revTPSS run on KLaHf2O6 (space group P4/mmm, #123) (remark: doubtful: it includes the strain energy of another functional's geometry) finished: formation energy per atom = -3.31 eV/atom
PBEsol run on HfSi5N8 (space group F-43m, #216) finished: low-frequency dielectric constant = 14.7
r2SCAN run on gamma-trisilicon tetranitride (space group Fd-3m, #227) (remark: doubtful: it includes the strain energy of another functional's geometry) finished: structural energy difference relative to the P63/m form = 166.8 meV/atom
EAM (force field) run on Fe2PtNi9 (space group P4/mmm, #123), under uniaxial strain of +2% in the [100] direction, other dimensions fixed finished: energy relative to the unstrained structure = 3.103 meV/atom, uniaxial stress (+ tensile, − compressive) = 4.371 GPa
GW (G0W0@PBE) run on GeSiC2 (space group P3m1, #156) finished: calculated E_gap = 2.44 eV
PBEsol run on In2PI (space group P-6m2, #187) finished: direction-averaged hole mass mh (harmonic mean) = 5.192 m_0
PBE+D3 run on tetragonal lithium indate finished: lowest zone-centre optic mode frequency (negative when imaginary) = 103.4 cm-1
PBE run on NiCo2As2Cl2 (space group Cm) finished: volume = 16.9 Å³/atom
PBE run on NaInGeS4 (space group P6_3, #173) finished: volume = 30.5 Å³/atom
RPBE run on β-quartz germanium(IV) oxide (space group P6_222, #180) finished: volume = 17.4 Å³/atom [expt.: GeO2 (P42/mnm): volume 9.23 Å³/atom (diffraction)]
LDA run on MnFe2Al (space group R-3m, #166), (11-20)-plane biaxial strain: +2%, cell clamped out of plane finished: magnetic moment = 0.00 μ_B/atom [expt.: unstrained MnFe2Al (Fm-3m): saturation moment per atom 0.3425 μB (2 K, spontaneous magnetization)]
r²SCAN+rVV10 run on CoNiSi2 (space group Pmn2_1, #31) (remark: doubtful: it includes the strain energy of another functional's geometry) finished: formation energy per atom = -0.48 eV/atom
PBEsol run on Ag2PdH4 (space group I4/mmm, #139) finished: volume = 10.1 Å³/atom
r2SCAN run on VTaO4 (space group I-4m2, #119), FM spin arrangement finished: DOS near EF (about ±0.4 eV) = 0.237 states/eV per atom, spin polarization P close to the Fermi level = 90.25 %, largest single-site spin moment (m_max) = 1.860 Bohr magnetons
PBE+D3 run on germanium carbide (space group R-3m, #166), at 3 GPa finished: volume = 14.8 Å³/atom
PBE run on rocksalt indium mononitride finished: polycrystalline shear modulus in the Voigt-Reuss-Hill approximation = 95.15 GPa, polycrystalline Young's modulus (Hill) = 238.6 GPa, stiffness matrix element C11 = 252.1 GPa, stiffness matrix element C12 = 115.9 GPa, stiffness matrix element C44 = 119.1 GPa